With DD-r²SCANH, we obtain for Rb2HgSnSe4 [No. 121] a computed band gap E_g of 2.8 eV. With PBEsol, we obtain for InSnO3 [No. 162] a heat of formation of -1.5 eV/atom. Experiment gives CuV2O6 (P-1) a = 9.168, b = 3.543, c = 6.478 Å (triclinic, crystal structure determination, on the paper's own axes). Calculations on CuV2O6 [P-1] with HSE06 yield a cell parameter a of 3.596 angstrom, a lattice parameter b of 5.068 angstrom, a lattice constant c of 6.794 angstrom, a density ρ of 3.668 g/cm^3, an average nearest-neighbor distance of 1.718 angstrom and a shortest V–neighbor distance in the first coordination shell of 1.629 angstrom. Calculations on Nb3W2Mo4 [No. 164] with MACE-MPA-0 (machine-learned potential) yield a Voigt–Reuss–Hill shear modulus of 109.0 GPa, an aggregate Young's modulus Y (VRH) of 292.2 GPa, an elastic modulus C11 of 446.4 GPa, an elastic modulus C12 of 223.5 GPa, an elastic modulus C13 of 252.2 GPa and an elastic modulus C33 of 400.4 GPa.